Simulation summary

WVO4(0 1 0) (Cmmm), 13.7 Å film by WC -> work function Φ 5.1 eV
Ge3Si (P3m1), (11-20) surface, 10.0 Å film, hydrogen-capped by PBE -> E_vac − E_CBM 3.4 eV
ordered In0.5Ga0.5N(0 1 0) (Cm), 5.0 Å film by RPBE -> ionization potential 5.2 eV
ZrSiC2 (P3m1) by HSE06 -> theoretical largest gap near EF 1.897 eV, theoretical energy gap between occupied and unoccupied states 1.897 eV
wurtzite AlP (P63mc), (10-10) surface, 6.7 Å film by PBEsol -> surface energy per unit area 0.9 J/m2
ordered Sn0.5Si0.5O2 (P2), N_O center (site 5 of 6), 4.17% N by RPBE -> total magnetization of the cell 1 μ_B, max. atomic spin moment ms 0.512 μ_B
ordered Mg2Ge0.5Si0.5O4 (P3m1), neutral V_O center (site 4 of 4), 28-atom cell, from the pure elements by revPBE+D3 (remark: doubtful: it includes the strain energy of another functional's geometry) -> E_form 4.2 eV
BeBr2 (Ibam) by PBE+D3(BJ) -> unit-cell parameter a 5.521 Å, lattice constant b 10.45 Å, unit-cell edge length c 5.502 Å [experiment: a = 5.569, b = 10.405, c = 5.543 Å (diffraction, on the paper's own axes)]
Ag2CuAl(0 1 0) (Cm), 5.9 Å film by PBEsol -> work function Φ 4.4 eV
MoGeSi (Pnma), neutral Ge_Mo center, 24-atom cell, from the pure elements by PBEsol -> E_form 4.5 eV
MgGa3 (P63/mmc) by r²SCAN (remark: doubtful) -> DOS near EF (about ±0.4 eV) 0.420 states/eV per atom
WMo6(0 0 1) (C2/m), 5.2 Å film by r²SCAN -> work function Φ 3.7 eV
ordered Cd0.5Hg0.5S0.5Se0.5 (P3m1) by LDA -> volume per atom 26 Å^3/atom
BaSr2Ti3O9 (P-3m1), Sb_Ti center (site 1 of 2), 1 in 9 by r²SCAN -> total magnetization of the cell 0.984 μ_B, max. atomic spin moment ms 0.110 μ_B
ordered Si0.25Ge0.75O2 (P3) by PBE -> volumetric mass density 2.921 g/cm^3, unit-cell parameter a 5.172 Å, avg. distance from Si to its 4 NNs 1.641 Å
CdCl2-type cobaltous chloride (R-3m), 2D form, 1 layer by PBE -> ionization potential 6.1 eV
zincblende gallium(III) antimonide(1 1 0) (F-43m), 10.8 Å film by PW91 -> E_vac − E_CBM 4.0 eV [experiment: electron affinity = 4.06 eV (single crystal, (110) face, photoelectric threshold minus gap)]
Li2MgPb (P63/mmc), neutral Li-on-Pb antisite, 24-atom cell by r²SCAN (remark: doubtful: the moment doesn't fit the electron count, so bands are partly filled on this k-mesh) -> total magnetization of the cell 1.518 μ_B, max. atomic spin moment ms 0.027 μ_B
cubic strontium titanium trioxide, neutral V_Sr center, 40-atom cell by PBEsol -> total magnetization of the cell 0.024 μ_B, max. atomic spin moment ms 0.001 μ_B
indium(II) telluride(0 0 1) (Fm-3m), 15.4 Å film by PET-OMAD-S (machine-learned potential) -> surface energy per unit area 0.2 J/m2
ScAlTa2O8 (Imm2), N_O center (site 1 of 4), 1 in 24 by SevenNet-0+D3(BJ) (machine-learned potential) -> substitutional energy 5.1 eV
YSeH(11-20) (P-6m2), 7.6 Å film by HSE06@PBE -> theoretical lowest direct bandgap 2.551 eV
ordered MoS1.5Se0.5 (Pmn21), neutral V_S center (site 2 of 3), 24-atom cell by PBE0@PBE -> theoretical largest gap near EF 1.532 eV, theoretical energy gap between occupied and unoccupied states 1.532 eV [experiment: MoS1.5Se0.5 (alloy, P63/mmc): optical gap = 1.79 eV (1 layer, photoluminescence)]
Sc2InAl3N6(10-10) (P31m), 14.8 Å film by PBEsol -> surface energy per unit area 1.5 J/m2